First-principles data

With DFT-LDA, we obtain for ordered Hf0.5Zr0.5O2 (P2_1/m) (remark: doubtful: it includes the strain energy of another functional's geometry) a formation energy of -3.93 eV/atom.
With r²SCAN, we obtain for ZnMgAg (Cmcm) a formation energy of 0.02 eV/atom.
Calculations on Hf5ZrC2N4 (C2/m) with GGA-PBE yield a formation energy of -1.55 eV/atom.
With SevenNet-0 (machine-learned potential), we obtain for Bi3Pd4Ba2As (I4mm) (remark: doubtful: it relaxed to a cell whose proportions differ from the given one's by over 8%) a formation energy of -0.64 eV/atom.
With AM05, we obtain for ordered Si0.875Ge0.125 (R3) (remark: doubtful: it includes the strain energy of another functional's geometry) a formation energy of 0.13 eV/atom.
With GGA-PBE, we obtain for Al2GaInO6 (Cm) (remark: doubtful: it includes the strain energy of another functional's geometry) a formation energy of -2.23 eV/atom.
Calculations on NbTiB2 (Amm2) with DFT-LDA (remark: doubtful: it includes the strain energy of another functional's geometry) yield a formation energy of -0.90 eV/atom.
With r2SCAN+rVV10, we obtain for Ge4STeSe2 (Pm) a formation energy of -0.17 eV/atom.
Calculations on chalcopyrite GaP0.5As0.5 with SevenNet-l3i5 (machine-learned potential) yield a formation energy of -0.39 eV/atom.
Calculations on ordered Si0.5Ge0.5 (Cm) with r²SCAN (remark: doubtful: it includes the strain energy of another functional's geometry) yield a formation energy of 0.02 eV/atom.
Calculations on Sn2Ga3Ba (P-3m1) with SevenNet-0 (machine-learned potential) yield a formation energy of -0.31 eV/atom.
Calculations on InGa2Al3P6 (Cm) with PBE+D3(BJ) (remark: doubtful: it includes the strain energy of another functional's geometry) yield a formation energy of -0.45 eV/atom.
Calculations on Hf2ZrTiO8 (Pmm2) with GGA-PBEsol (remark: doubtful: it includes the strain energy of another functional's geometry) yield a formation energy of -3.25 eV/atom.
With PET-OMat-S+D3(BJ) (machine-learned potential), we obtain for AgInCl4 (C2/m) a formation energy of -1.13 eV/atom.
With SevenNet-l3i5 (machine-learned potential), we obtain for CuO (cupric oxide) (P4_2/mmc) a formation energy of -0.59 eV/atom. Measurements on CuO (monoclinic, C2/c) find a formation enthalpy of -155 kJ/mol (298 K).
Calculations on GaSc5ZrTe2 (Amm2) with SCAN (remark: doubtful: it includes the strain energy of another functional's geometry) yield a formation energy of -0.80 eV/atom.
Calculations on L21 SnMnNi2 with PET-OMat-S (machine-learned potential) yield a formation energy of -0.20 eV/atom. As measured, SnMnNi2 (Fm-3m) has a formation enthalpy of -119 kJ/mol, or -0.308 eV per atom (give or take 0.03, by high-temperature direct reaction calorimetry).
With PET-OMat-S (machine-learned potential), we obtain for YSc2N3 (Pmmm) a formation energy of -1.85 eV/atom.
Calculations on an atomically thin sheet of SnHfSe2Te2 (Pm) (1-layer) with PBE+D3(BJ) yield a formation energy of -0.52 eV/atom.
Calculations on Bi2Sb2Se3Te3 (C2/m) with r2SCAN+D4 (remark: doubtful: it includes the strain energy of another functional's geometry) yield a formation energy of -0.26 eV/atom.
With GGA-PBE, we obtain for PtSnS2Se2 (Imm2) a formation energy of -0.38 eV/atom.
With PET-MAD-S 1.6 (machine-learned potential), we obtain for a sheet of In2GaSeS3 (P3m1) (1 layer) (remark: doubtful: it includes the strain energy of another functional's geometry) a formation energy of -0.64 eV/atom.
With GGA-PBEsol, we obtain for Hf3Si3N8 (R3) a formation energy of -1.30 eV/atom.
Calculations on TiHf2CN2 (Imm2) with GGA-PBE yield a formation energy of -1.46 eV/atom.
Calculations on PdNiCo6Si8 (R3) with r2SCAN+rVV10 (remark: doubtful: it includes the strain energy of another functional's geometry) yield a formation energy of -0.46 eV/atom.
With SevenNet-l3i5 (machine-learned potential), we obtain for Au6SbAsS6 (R3) a formation energy of -0.09 eV/atom.
Calculations on Ga2TeSe (P3m1) with MACE-MPA-0+D3(BJ) (machine-learned potential) yield a formation energy of -0.45 eV/atom.
Calculations on VTeSe (P3m1) with DFT-LDA (remark: doubtful: it includes the strain energy of another functional's geometry) yield a formation energy of -0.50 eV/atom.
Calculations on GaAl3P3As (Cm) with r²SCAN (remark: doubtful: it includes the strain energy of another functional's geometry) yield a formation energy of -0.66 eV/atom.
With GGA-PBEsol, we obtain for YNi2P2 (I4/mmm) a formation energy of -1.13 eV/atom.
With GGA-PBE, we obtain for NbTaTiC3 (P3m1) (remark: doubtful: it includes the strain energy of another functional's geometry) a formation energy of -0.78 eV/atom.
With rSCAN, we obtain for AlGa5P6 (Cm) (remark: doubtful: it includes the strain energy of another functional's geometry) a formation energy of -0.56 eV/atom.